{"compound": "tetragonal NiNbAl2", "space_group": "P4/mmm", "method": "r2SCAN meta-GGA", "remark": "without LO-TO splitting", "top optical phonon [cm⁻¹]": 402}
{"compound": "TlCu3O2", "space_group": "P2", "method": "DFT (PBEsol)", "remark": "without LO-TO splitting", "top optical phonon [cm⁻¹]": 719}
{"compound": "tetragonal ZrTa3C4", "space_group": "I4/mmm", "method": "DFT (PBEsol)", "resistivity at 300 K [μΩ cm]": 16.9}
{"compound": "cubic TiMnRhGe", "space_group": "F-43m", "system": "biaxially strained by +1.6% in the (001) plane", "method": "HSE06 hybrid DFT", "volume [Å³ per atom]": 13.3}
{"compound": "tetragonal AgInS2", "system": "-4.5% (001) biaxial strain, out-of-plane dimension fixed", "method": "B3PW91", "computed band gap [eV]": 1.89, "lab value": "unstrained AgInS2 (chalcopyrite, I-42d): band gap = 1.9 eV (298 K, low-temperature form)"}
{"compound": "orthorhombic V2Ni", "space_group": "Fmmm", "method": "r2SCAN meta-GGA", "lowest optical phonon at the zone centre (negative if imaginary) [cm⁻¹]": 145.3}
{"compound": "cubic Mn3Co", "space_group": "Pm-3m", "method": "r2SCAN meta-GGA", "remark": "doubtful: a missing or small moment may come from starting with too little spin, or none", "energy of formation [eV per atom]": 0.44}
{"compound": "monoclinic Sr3CaAu4As4", "space_group": "C2/m", "method": "DFT-LDA", "remark": "doubtful: it includes the strain energy of another functional's geometry", "energy of mixing from SrAuAs and CaAuAs in the P63/mmc structure [meV/atom]": 4.174}
{"compound": "monoclinic MgGeO3", "space_group": "P2_1/m", "method": "DD-RSH-CAM", "computed band gap [eV]": 7.64, "lab value": "MgGeO3 (Pbca): optical gap = 5.68 eV (polycrystal, 295 K, diffuse reflectance)"}
{"compound": "tetragonal ZrVZn", "space_group": "P4/nmm", "system": "at 2.5 GPa", "method": "r2SCAN meta-GGA", "lattice constant a [Å]": 3.071, "lattice constant c [Å]": 10.46, "density [g/cm³]": 6.988, "mean distance to the nearest neighbour [Å]": 2.652, "mean distance from the Zn site to its 12 nearest neighbours [Å]": 2.873}
{"compound": "monoclinic Ba4AsSbBr2", "space_group": "P2/m", "method": "DFT (PBEsol)", "volume [Å³ per atom]": 38.9}
{"compound": "cubic YMgAl4", "space_group": "F-43m", "method": "HSE06 hybrid DFT", "computed band gap [eV]": 0.00}
{"compound": "LaCo", "space_group": "R-3m", "method": "HSEsol", "volume [Å³ per atom]": 24.0}
{"compound": "MgSc2Zr", "space_group": "P4/mmm", "method": "vdW-DF3-opt2", "computed band gap [eV]": 0.00}
{"compound": "Zn6S3Se2Te", "space_group": "P3m1", "method": "MACE-MPA-0 (machine-learned potential)", "shear modulus (Hill average) [GPa]": 24.88, "Young's modulus (Hill average) [GPa]": 65.12, "elastic constant C11 [GPa]": 90.42, "elastic constant C12 [GPa]": 42.51, "elastic constant C13 [GPa]": 32.92, "elastic constant C33 [GPa]": 113.7}
{"compound": "trigonal HgMg3Se3Te", "space_group": "P3m1", "system": "biaxially strained by +1.2% in the (11-20) plane", "method": "r2SCAN meta-GGA", "remark": "without LO-TO splitting", "top optical phonon [cm⁻¹]": 291}
{"compound": "trigonal MgSnTeO6", "space_group": "P312", "method": "SCAN+rVV10", "volume [Å³ per atom]": 11.6}
{"compound": "tetragonal Nb5Mo3", "space_group": "P4/mmm", "system": "biaxially strained by -1% in the (100) plane", "method": "r2SCAN meta-GGA", "volume [Å³ per atom]": 16.8}
{"compound": "cubic Rb2PdAgF6", "space_group": "Fm-3m", "method": "PBEsol+DMFT", "largest lasting moment of a d shell in the paramagnet [μB]": 1.177, "largest instantaneous moment of a d shell [μB]": 1.565, "mass enhancement of the quasiparticles": 3.191}
{"compound": "orthorhombic AlTaW4", "space_group": "Cmmm", "method": "WC", "density of states within about 0.2 eV of the Fermi level [states/eV per atom]": 0.874}
{"compound": "tetragonal TiNb2Mo5", "space_group": "I4/mmm", "method": "r2SCAN+SOC", "density of states within about 0.2 eV of the Fermi level [states/eV per atom]": 0.740}
{"compound": "BiSeBr", "space_group": "P63mc", "method": "HSE06+D3(BJ)", "computed band gap [eV]": 1.89, "lab value": "BiSeBr (Pnma): optical gap = 1.54 eV (light polarised E perpendicular to c)"}
{"compound": "tetragonal AlLa2Y", "space_group": "I-4m2", "method": "r2SCAN meta-GGA", "lowest optical phonon at the zone centre (negative if imaginary) [cm⁻¹]": -43.00}
{"compound": "rhombohedral GaAlN2", "space_group": "R3m", "system": "at 6 GPa", "method": "r2SCAN meta-GGA", "change in volume [%]": -2.759}